CuPd3Pt2 (space group P4/mmm, tetragonal) by r2SCAN+SOC -> mean atomic volume 14.5 A^3/atom
N4Nb3Ru (space group P-3m1, trigonal) by HSE -> heat of formation -0.73 eV per atom
half-Heusler TiNiSn (space group F-43m) by GGA-PBEsol -> polycrystalline shear modulus in the Voigt-Reuss-Hill approximation 73.88 GPa, Young's modulus (Voigt–Reuss–Hill average) 188.1 GPa, C11 244.0 GPa, C12 85.23 GPa, C44 70.42 GPa; vs measured: shear modulus 67.5 GPa (half-Heusler, isotropic polycrystal, printed as c44, RUS), Young's modulus 171.6 GPa
HfS4Se2Zr2 (space group P-3m1, trigonal) by r2SCAN+D3(BJ) -> electron effective mass 0.60 m_0
magnesium monosulfide (space group P3m1, trigonal) by r2SCANh -> theoretical minimum vertical band gap 4.708 eV
dicobalt silicide (space group Fm-3m, cubic), (001)-plane biaxial strain: +1% by PET-OMat-S (machine-learned potential) (remark: without LO-TO splitting) -> highest Γ-point phonon frequency 411 1/cm
AlPPt5 (space group P4/mmm, tetragonal) by HSE (remark: doubtful: it includes the strain energy of another functional's geometry) -> heat of formation -0.80 eV per atom
Ba4S2SeTe (space group Pmmm, orthorhombic) by HSE -> theoretical minimum vertical band gap 2.668 eV
AgCNS (space group R3m) by DD-RSH-CAM -> theoretical minimum vertical band gap 5.210 eV
rutile HfO2 (space group P42/mnm) by LDA -> theoretical minimum vertical band gap 3.831 eV; vs measured: HfO2 (phase not stated): smallest direct gap 5.9 eV
CaCs2Te2 (space group Ibam, orthorhombic) by HSE -> theoretical minimum vertical band gap 3.255 eV
Ga2N4ScY (space group C2/m, monoclinic) by r2SCAN+D3(BJ)-ATM (remark: without LO-TO splitting) -> highest Γ-point phonon frequency 656 1/cm
NiRu5 (space group P-6m2, hexagonal), +3.6% strain along the [1-100] axis, no transverse cell relaxation by PET-OMat-S (machine-learned potential) (remark: without LO-TO splitting) -> highest Γ-point phonon frequency 247 1/cm
CdSiN2 (space group I-42d) by TPSS -> heat of formation -0.60 eV per atom
CaF8Y2 (space group C2/m, monoclinic) by SevenNet-0 (machine-learned potential) -> polycrystalline shear modulus in the Voigt-Reuss-Hill approximation 25.13 GPa, Young's modulus (Voigt–Reuss–Hill average) 66.11 GPa, Poisson's ratio (Voigt–Reuss–Hill average) 0.315, polycrystalline longitudinal elastic wave velocity v_l 5.200 km s⁻¹, transverse sound velocity v_t of the polycrystalline aggregate 2.700 km s⁻¹, Θ_D (elastic) 355.6 K
As4CaP2Sr5 (space group Amm2, orthorhombic) by TM (remark: doubtful: the gap is so narrow that the bands may be inverted) -> electron effective mass 0.21 m_0
tetragonal scheelite BiVO4 (space group I41/a), +2% biaxial strain in the (001) plane by evGW@r2SCAN -> theoretical minimum vertical band gap 4.168 eV
AlGaSc6Si4 (space group C2/m, monoclinic) by r²SCAN -> heat of formation -0.75 eV per atom
Ag2Sc3Zn (space group P4/mmm, tetragonal), keeping the Sc3Cu2Zn lattice by HSE (remark: without LO-TO splitting) -> highest Γ-point phonon frequency 232 1/cm
NiSbSn (space group F-43m, cubic) by HSE -> theoretical energy band gap 0.00 eV
perovskite AlCTi3, uniaxial [110] strain of +1.5% by HSEsol (remark: without LO-TO splitting) -> highest Γ-point phonon frequency 741 1/cm
GeLa2Ru2Si (space group P4mm, tetragonal), external pressure of 8 GPa by GGA-PBEsol -> lowest q = 0 optical phonon frequency ν_opt (minus sign if imaginary) 102.1 1/cm
Ge5Si (space group I-4m2, tetragonal), (001)-plane biaxial strain: +1.6% by SOGGA -> mean atomic volume 22.4 A^3/atom
Cd2Zn3O5 (space group Cm) by r²SCAN (remark: without LO-TO splitting) -> highest Γ-point phonon frequency 550 1/cm
NaCl-type cadmium monosulfide, (110)-plane biaxial strain: +1% by HSE -> lowest q = 0 optical phonon frequency ν_opt (minus sign if imaginary) 103.8 1/cm
Br4Cs2I2Th (space group C2/m, monoclinic) by r²SCAN -> maximum phonon frequency at Γ (simulation cell) 182.7 1/cm, mixing energy relative to Cs2ThI6 and Cs2ThBr6 in the P-3m1 structure 2.689 meV/atom
niobium diphosphide (space group Immm, orthorhombic) by r²SCAN -> crystal density 5.254 g cm⁻³, ⟨d_NN⟩ 2.450 Å, a-axis length 3.369 Å, lattice parameter b 4.745 Å, unit cell dimension c 12.25 Å, average of the 8 shortest interatomic distances from the Nb site 2.602 Å; vs measured: NbP2 (C2/m): density 5.392 g/cm³ (X-ray)
BaRh2Cd (space group R-3m) by r²SCAN -> crystal density 7.420 g cm⁻³, ⟨d_NN⟩ 2.733 Å, mean separation ⟨d⟩ between cadmium and its 6 closest neighbors 2.690 Å
Cd3PbSe2Te2 (space group Amm2, orthorhombic) by LDA -> theoretical minimum vertical band gap 1.075 eV
Ge2MgPtSr (space group I-4m2, tetragonal), (001)-plane biaxial strain: +2.25% by PET-MAD-S 1.6 (machine-learned potential) -> energy relative to the unstrained structure 6.678 meV/atom, avg. in-plane stress (+ = tension) 2.237 GPa
L12 ZrAl3 (space group Pm-3m) by HSE -> mean atomic volume 17.0 A^3/atom; vs measured: ZrAl3 (I4/mmm): volume 17.34 Å³/atom (diffraction)
TiVGaAl (space group Pmmm) by RPA@r2SCAN -> heat of formation -0.36 eV per atom